First-principles data

When Ca3PbTe4 (space group Pm-3m) is calculated with DFT (PBEsol) (remark: doubtful), the static εr is 24.6. When anatase (titanium dioxide) (+2% equibiaxial strain in (001), other strain components zero) is calculated with GW (G₀W₀@PBE), the calculated direct band gap is 3.764 eV. Experimentally, unstrained TiO2 (anatase, I41/amd) has a smallest direct gap of 3.5 eV. We ran DFT (PBEsol) on Ca2MgWO6 (space group Fm-3m) and found that its volume per atom is 11.8 Å^3/atom. As measured, Ca2MgWO6 (P21/c) has a volume of 11.60 Å³/atom (293 K, diffraction). We ran DFT (PBE) on niobium nitride (NbN) (space group Fm-3m) (remark: doubtful: it includes the strain energy of another functional's geometry) and found that its energy difference ΔE with respect to the P63/mmc phase is 155.0 meV per atom. We ran PET-OMAD-S (machine-learned potential) on anti-CdCl2-type cesium oxide (external pressure of 1.5 GPa) and found that its volume per atom is 29.1 Å^3/atom. In experiments on Cs2O (R-3m) at ambient pressure, the volume is 33.10 Å³/atom (diffraction). When ordered ZnTe0.25Se0.75 (space group P-43m) is calculated with PET-OMAD-S (machine-learned potential), the formation enthalpy is -0.59 eV per atom. We ran DFT (PBEsol) on YNiSb (space group F-43m) (-1.5% uniaxial strain along [001]) (remark: without LO-TO splitting) and found that its top zone-centre optical mode is 212 cm⁻¹. When CrB-type CaSi (space group Cmcm) is calculated with DFT (PBE), the electronic density of states near the Fermi level (within about 0.2 eV) is 0.449 states/eV per atom and the mean magnitude of the group velocity on the Fermi surface is 3.482 10⁵ m/s.